Q: What does HSE06 give for monoclinic Pt1 S4 Sn1 in P2/c, no. 13?
A: The volume is 22.0 Å³/atom.

Q: What does SG4 give for tetragonal Cu7 Ni1 in I4/mmm, no. 139?
A: The volume is 11.2 Å³/atom.

Q: What does PET-OMat-S (machine-learned potential) give for monoclinic As2 N2 Nb3 Ta1 in Cm, no. 8?
A: The volume is 14.3 Å³/atom.

Task: estimate the PBEsol result for Sr3C in Cmme.
Answer: volume 34.5 Å³/atom

Task: estimate the rVV10 result for monoclinic Mo3 S2 Se2 Te2 in Cm, no. 8 (pressure: 4.5 GPa).
Answer: volume 20.3 Å³/atom

Task: estimate the r2SCAN result for LiNbO2 in P63/mmc (-1.2% uniaxial strain along [11-20]).
Answer: volume 9.4 Å³/atom
As measured, unstrained LiNbO2 (P63/mmc) has a volume of 9.66 Å³/atom (diffraction).

Task: estimate the PET-OMAD-S (machine-learned potential) result for B19 WIr in Pmma.
Answer: volume 14.7 Å³/atom
Experimentally, WIr (Pmma) has a volume of 14.78 Å³/atom (diffraction).

Q: What does PBEsol give for Mn2N in P42/mnm?
A: The volume is 9.4 Å³/atom.